Calculated properties

DFT (PBE) run on Hf3NbO8 (Pmm2) (remark: doubtful) finished: density of electronic states g(E) within roughly 0.4 eV on either side of the Fermi level = 0.304 states/eV per atom
DFT-LDA run on Cu2AsCl (P-6m2), at 6 GPa finished: density of electronic states g(E) within roughly 0.4 eV on either side of the Fermi level = 0.272 states/eV per atom
DFT (PBEsol) run on trigonal NbTi2W3N6 (P3m1, No. 156) finished: density of electronic states g(E) within roughly 0.4 eV on either side of the Fermi level = 0.400 states/eV per atom
RPBE run on hexagonal Laves phase TiFe2 (remark: doubtful) finished: density of electronic states g(E) within roughly 0.4 eV on either side of the Fermi level = 1.093 states/eV per atom, spin polarization P close to the Fermi level = -7.81 %, maximum local spin moment = 1.591 μ_B; vs experiment: ordered moment 1.4 μB (for Fe, the largest, on the 6h site, at 4 K)
vdW-DF-C09 run on tetragonal YSc4AlN6 (P4mm, No. 99), +2% biaxial strain in (001), no Poisson relaxation (remark: doubtful: the average over energy may be far from the value at the Fermi level itself, and can even change the other way) finished: density of electronic states g(E) within roughly 0.4 eV on either side of the Fermi level = 0.033 states/eV per atom
r2SCAN meta-GGA run on monoclinic SnSi5Ge5C (Pm, No. 6), +2% axial strain along [100] at fixed cross-section finished: density of electronic states g(E) within roughly 0.4 eV on either side of the Fermi level = 0.085 states/eV per atom, elastic strain energy = 4.012 meV/atom, longitudinal stress in uniaxial tension (+) or compression (−) = 3.155 GPa
DFT-LDA run on cubic MnSe2 (Pa-3, No. 205), treated as non-magnetic (remark: doubtful) finished: density of electronic states g(E) within roughly 0.4 eV on either side of the Fermi level = 1.320 states/eV per atom
DFT (PBEsol) run on trigonal Ga5Al5C6As2 (P3m1, No. 156), ε_biax = -0.5% in the (0001) plane finished: density of electronic states g(E) within roughly 0.4 eV on either side of the Fermi level = 0.119 states/eV per atom, elastic strain energy = 0.795 meV/atom, half-trace of the in-plane stress tensor (compression negative) = -1.488 GPa